With TM, we obtain for a neutral silicon monovacancy (site 7 of 7) in monoclinic Si7C3Ge4 in Cm (42-atom cell, chemical potentials of the pure elements) (remark: doubtful: it includes the strain energy of another functional's geometry) a formation enthalpy of 1.61 eV.
With SevenNet-l3i5 (machine-learned potential), we obtain for a neutral Rh vacancy in FeRh4ZnIn2 in P4/mmm (32-atom cell, from the pure elements) a formation enthalpy of 0.96 eV.
Calculations on a (010) slab of orthorhombic Ca2CdAsBi in Cmc2_1 (8.1 Å thick film) with HSE06 yield a theoretical VBM–CBM gap of 1.06 eV.
With HSE06, we obtain for a phosphorus substitutional on oxygen (site 1 of 4) in orthorhombic ScLa3O6 in Cmc2_1 (sublattice concentration 1/24) a lattice constant a of 9.501 Å, a b-axis lattice constant of 11.90 Å, a c lattice constant of 5.917 Å, an avg. dopant–NN distance of 2.403 Å and a relative change in mean atomic volume of 3.147 %.
Calculations on rhombohedral Al5Cu2 in R-3m with r²SCAN+rVV10 yield an average DOS within approximately ±0.4 eV of the Fermi level of 0.325 states/eV per atom.
Calculations on a (100) slab of tetragonal Ti2CaSrO6 in I-42m (10.8 Å thick film) with r²SCAN yield a mean nearest-neighbour distance of 1.984 Å, a film thickness t from the outermost nuclear positions of 10.12 Å and a shortest interatomic contact of 1.766 Å.
With HSE06, we obtain for a neutral zinc monovacancy (site 1 of 2) in rhombohedral Zn6MgO7 in R3 (28-atom cell, chemical potentials of the pure elements) (remark: doubtful: it includes the strain energy of another functional's geometry) a formation enthalpy of 7.24 eV.
Calculations on a zinc substitutional on palladium in tetragonal AgPd2Sc2 in P4/mbm (sublattice concentration 1/12) with r²SCAN yield a lattice constant a of 7.436 Å, a c lattice constant of 3.330 Å, a mean distance between the dopant and its 9 nearest neighbours of 2.809 Å and a relative change in mean atomic volume of 0.050 %.
Calculations on a gallium substitutional on cobalt in tetragonal ZnCoBa2N in P4/mmm (sublattice concentration 1/6) with r²SCAN yield an energy of substitution of 0.16 eV.
With LDA, we obtain for orthorhombic Al5Ti in Cmmm an average DOS within approximately ±0.4 eV of the Fermi level of 0.593 states/eV per atom.
Calculations on a vanadium substitutional on tungsten (site 2 of 3) in trigonal W3Ta3C2N4 in P3m1 (16.7% V doping) with rMGGAC yield an average DOS within approximately ±0.4 eV of the Fermi level of 0.198 states/eV per atom.
Calculations on a (001) slab of tetragonal NiIr in I4_1/amd (7.5 Å thick film) with LDA yield an average DOS within approximately ±0.2 eV of the Fermi level of 1.740 states/eV per atom.
Calculations on a neutral magnesium monovacancy (site 3 of 3) in tetragonal VMg6CaO8 in P4/mmm (32-atom cell, chemical potentials of the pure elements) with BLYP (remark: doubtful: it includes the strain energy of another functional's geometry) yield a formation enthalpy of 2.49 eV.
Calculations on tetragonal SnRu2U2 in P4/mbm with r²SCAN yield an average DOS within approximately ±0.2 eV of the Fermi level of 1.315 states/eV per atom.
Calculations on a neutral Pt vacancy (site 1 of 3) in IrPt3Ge4 in Pm (32-atom cell, from the pure elements) with HSE06 (remark: doubtful: it includes the strain energy of another functional's geometry) yield a formation enthalpy of 1.69 eV.
Calculations on a neutral As vacancy (site 4 of 6) in GaAl6As6Sb in Cm (42-atom cell, from the pure elements) with GGA-PBEsol (remark: doubtful) yield a formation enthalpy of 3.19 eV.
With mBEEF, we obtain for a neutral lutetium monovacancy in rhombohedral ScLuB2O6 in R-3 (cell size N_atoms = 40) a total magnetization of the cell of 3 Bohr magnetons and a max. atomic spin moment ms of 0.324 Bohr magnetons.
With MS1, we obtain for the (001) surface of YScPd in Pnma (8.3 Å film) a WF of 2.78 eV.
Calculations on a (110) slab of tetragonal ZnHgSe2 in I-42d (6.3 Å thick film) with GGA-PBEsol yield an ionisation energy of 5.52 eV.
Calculations on a (110) slab of cubic tin ditelluride in Pa-3 (5.3 Å thick film) with r²SCAN (remark: doubtful: it includes the strain energy of another functional's geometry) yield an E_surf of 0.14 J m-2.
With r²SCAN, we obtain for Ca2Zn3 in P4/mbm a cell volume per atom of 23.2 Å³ per atom.
With HSE06, we obtain for a (11-20) slab of trigonal Bi2AcLi2Rb in P-3m1 (7.3 Å thick film) a theoretical smallest valence-to-conduction band gap at the same k-point of 0.980 eV.
With vdW-DF3-opt2, we obtain for neutral interstitial indium in trigonal Bi4InSe7 in P-3m1 (cell size N_atoms = 36) an average DOS within approximately ±0.4 eV of the Fermi level of 0.264 states/eV per atom.
With LDA, we obtain for the (100) surface of BaAgGaGe2 in I-4m2 (6.9 Å film) an average DOS within approximately ±0.2 eV of the Fermi level of 0.401 states/eV per atom.
With r²SCAN, we obtain for a (110) slab of tetragonal GaInYLa in P4mm (13.0 Å thick film) a mean nearest-neighbour distance of 3.153 Å, a film thickness t from the outermost nuclear positions of 10.81 Å and a shortest interatomic contact of 3.052 Å.
With HSE06, we obtain for orthorhombic GaCoGe in Pnma an average DOS within approximately ±0.4 eV of the Fermi level of 0.408 states/eV per atom.
With r²SCAN+SOC, we obtain for a (001) slab of cubic GaPdBa in P2_13 (10.2 Å thick film) (remark: doubtful: it includes the strain energy of another functional's geometry) an E_surf of 0.74 J m-2.
Calculations on orthorhombic Ga6N3P2As in C222 with GGA-PBEsol yield a formation energy per atom of -0.30 eV atom⁻¹.
With LDA, we obtain for a lanthanum substitutional on scandium in rhombohedral CuScO2 (sublattice concentration 1/13) a theoretical largest energy gap near the Fermi level of 2.263 eV and a theoretical highest occupied to lowest unoccupied eigenvalue gap of 2.263 eV. In the lab, undoped CuScO2 (3-layer polytype, R-3m) shows an optical gap of 3.88 eV (powder, UV-vis absorption spectra).
Calculations on Cd2HgZn2S5 in Cm with r²SCAN yield a formation energy per atom of -0.74 eV atom⁻¹.
Calculations on a (110) slab of orthorhombic ZnSr2PAs in Cmc2_1 (16.3 Å thick film) with optB86b-vdW yield an electron affinity of 2.31 eV.
Calculations on a (100) slab of orthorhombic GaNi2Ge2 in Pmmn (6.0 Å thick film) with r²SCAN yield an average DOS within approximately ±0.2 eV of the Fermi level of 0.440 states/eV per atom.